First-principles data

KMo2AgC2 (No. 187) / PET-OMat-S (machine-learned potential) / volume 16 Å³/atom
IrS2 (No. 205) / PBEsol (remark: doubtful) / electronic density of states near the Fermi level (within about 0.4 eV) 0.667 states/eV per atom
Sn2GeSi (No. 156), V(Ge) (q = 0) center (next to 4 Si), supercell size: 32 atoms / r²SCAN / mean outward relaxation of the nearest neighbours around the defect -0.649 angstrom / maximum atomic displacement in the host lattice 2.347 angstrom
chalcopyrite MgSiN2 (I-42d), (110) surface, 6.5 Å film / r²SCAN / calculated lowest direct bandgap 3.076 eV; vs lab value: MgSiN2 (Pna21): smallest direct gap = 6.35 eV (film, optical transmittance)
TlGaPAs (No. 160), (11-20) face, film 8.3 angstroms in thickness / LDA / electron affinity (EA) 4.3 eV
HfSeTe (P3m1), sheet, 3 layers / PBE+D3(BJ) / average nearest-neighbor distance ⟨dNN⟩ 2.734 angstrom / geometric thickness (center to center of the outermost atoms) 16.16 angstrom / mean interlayer spacing ⟨d⟩ 6.388 angstrom
KNa3Au8 (No. 156) / PBE / volume 22 Å³/atom
Hf3ZrO8 (No. 1) / revTPSS (remark: doubtful: it includes the strain energy of another functional's geometry) / enthalpy of mixing ΔH_mix from the Pca21 end members HfO2 and ZrO2 0.431 meV atom⁻¹
Ni3AuIn2 (No. 107), (100) face, film 7.8 angstroms in thickness / r²SCAN / electronic density of states near the Fermi level (within about 0.2 eV) 0.684 states/eV per atom
HgZnSe2 (No. 156), (11-20) face, film 8.3 angstroms in thickness / PBE / E_vac − E_VBM 5.7 eV
CoNiSi4 (I41/amd), (110) surface, 5.7 Å film / PBEsol / E_vac − EF 5.0 eV
Ba2Bi2O2Se3 (No. 12) / PBEsol / lattice constant a 13.93 angstrom / b-axis length 4.170 angstrom / c 9.761 angstrom
Sc2SiGeO7 (No. 8) / rigid-ion Morse (force field) / shear modulus (VRH average) 70.38 GPa / polycrystalline Young's modulus (Hill) 184.3 GPa / frequency of the highest optical mode at Γ in the computed cell 1041 cm-1 / enthalpy of mixing ΔH_mix from the C2/m end members Sc2Si2O7 and Sc2Ge2O7 3.452 meV atom⁻¹ / Poisson's ratio (Voigt–Reuss–Hill average) 0.310 / isotropic aggregate VP 8.233 km s⁻¹
NbP (No. 109), (110) face, film 7.0 angstroms in thickness / PBE (remark: doubtful: it includes the strain energy of another functional's geometry) / specific surface energy 2.2 J m⁻²
rhombohedral LaAlO3, (11-20) face, film 10.7 angstroms in thickness / MACE-MPA-0 (machine-learned potential) / specific surface energy 1.1 J m⁻²
ZrSnS4 (P2/m), sheet, 1 layer / PET-OMat-S+D3(BJ) (machine-learned potential) / cleavage energy 0.4 J m⁻²
CsRb3H4 (Pm-3m) / PBEsol / K0 12 GPa
Ti2NbAl3 (No. 164), (10-10) face, film 15.6 angstroms in thickness / PBE (remark: doubtful: it includes the strain energy of another functional's geometry) / specific surface energy 1.8 J m⁻²
NbO2 (No. 194) / PBE / electronic density of states near the Fermi level (within about 0.2 eV) 0.698 states/eV per atom
alpha-BeBr2, Be(i) (q = 0) center, supercell size: 30 atoms, chemical potential limit: Be-rich / PBE+D3(BJ) / formation enthalpy 2.6 eV
PtSnS (No. 198) / PBEsol / lattice constant a 6.110 angstrom
lautite (CuAsS), (010) face, film 3.8 angstroms in thickness / PBE / electron affinity (EA) 4.9 eV
NiSi (Pmmn), (010) surface, 4.9 Å film / r²SCAN / specific surface energy 1.8 J m⁻²
Ba2HfPbO6 (P4/mmm), In substituting for Pb, 1 in 4 / PBEsol / lattice constant a 5.950 angstrom / c 4.213 angstrom / average of the 6 shortest interatomic distances from the doping site 2.136 angstrom / volume change per atom -0.285 %